DFT results

WC gives cubic Si (silicon) (space group Ia-3) (at 1.5 GPa) a computed band gap of 0.00 eV. Experiment gives Si (BC8, Ia-3) at ambient pressure a band gap of 0.03 eV (direct).

DFT (LDA) gives monoclinic hafnium oxide (space group P2_1/c) a computed band gap of 3.79 eV. As measured, it has a band gap of 5.8 eV (monoclinic).

B3LYP gives B20 osmium monosilicide (under biaxial strain of +2% in the (111) plane, other dimensions fixed) a computed band gap of 1.53 eV. In experiments on unstrained OsSi (P213), the band gap is 0.34 eV (direct).

DFT-PBE gives rhombohedral In5NAs4 (space group R3m) a computed band gap of 0.00 eV.

DFT-r2SCAN gives rhombohedral KBe2BO3F2 (space group R32) a computed band gap of 6.98 eV. When it is measured, the optical gap is 9.7 eV (7 K, lowest).

rSCAN gives ScB3N4 (space group P-43m) a computed band gap of 3.31 eV.

r²SCAN+D3(BJ) predicts that trigonal ZrSeS (space group P3m1) has a computed band gap of 0.98 eV. In the lab, ZrSeS (P-3m1) shows a band gap of 1.46 eV (single crystal, n-type, approximate).

GW (G0W0 from PBE) gives rock-salt lithium chloride a computed band gap of 9.08 eV. In experiments on it, the band gap is 9.4 eV (NaCl structure).

vdW-DF gives NaHgHBr2 (space group Pmmm) (at 5 GPa) a computed band gap of 0.23 eV.

rSCAN gives monoclinic YScAl2N4 (space group Cm) a computed band gap of 1.45 eV.

HSE06@PBE gives Sn3Ge2SiN8 (space group Pm) (+1.5% uniaxial strain along [100]) a computed band gap of 1.97 eV.

vdW-DF-C09 predicts that hexagonal NbPCl (space group P-6m2) (at 3 GPa) has a computed band gap of 0.00 eV.